Computed values

crystal  space group  system  functional  remark  result  lab value
YScBN3  Imm2  -  rSCAN  doubtful: it includes the strain energy of another functional's geometry  ΔE_f -0.98 eV per atom  -
Ge2SiN4  P21/m  -1.6% isotropic strain within the (010) plane  SevenNet-l3i5+D3(BJ) (machine-learned potential)  -  V/N 11.5 Å³ per atom  -
ordered Ge0.5Si2.5N4  I-4  -  GFN1-xTB (tight binding)  -  V/N 10.6 Å³ per atom  -
ordered Mg0.375Cd0.625O  Pm  -  MACE-MPA-0 (machine-learned potential)  -  minimum optical phonon frequency ω_min at the Γ point (imaginary modes negative) 52.65 cm⁻¹  -
Ta2Nb3CN4  Amm2  -  PET-OMat-S (machine-learned potential)  -  minimum optical phonon frequency ω_min at the Γ point (imaginary modes negative) 100.4 cm⁻¹  -
Ta2PtNiSi4  Pm  -  PBE  doubtful: it includes the strain energy of another functional's geometry  ΔE_f -0.40 eV per atom  -
Pb3Hg2Te5  C2/m  -  r2SCAN  -  D(E) averaged from about 0.2 eV below to about 0.2 eV above E_F 0.236 states/eV per atom  -
ScAl6C2Te2  Pm  on the lattice of ScRh6C2Te2  LDA  -  D(E) averaged from about 0.4 eV below to about 0.4 eV above E_F 0.284 states/eV per atom  -
TiO2-B  -  -0.75% [010] uniaxial strain  vdW-DF-cx  -  calculated E_g^dir 3.010 eV  unstrained TiO2 (anatase, I41/amd): smallest direct gap 3.5 eV
Li2AuGa  F-43m  pressure: 10 GPa  r2SCAN  -  V/N 13.2 Å³ per atom  Li2AuGa (F-43m) at ambient pressure: volume 14.81 Å³/atom (diffraction)
GeBi2Se2Te2  Imm2  -  PBEsol  -  ΔE_f -0.16 eV per atom  -
ScAlO3  I4/mcm  -  MACE-MPA-0 (machine-learned potential)  -  V/N 9.6 Å³ per atom  ScAlO3 (Pnma): volume 9.30 Å³/atom (293 K, diffraction)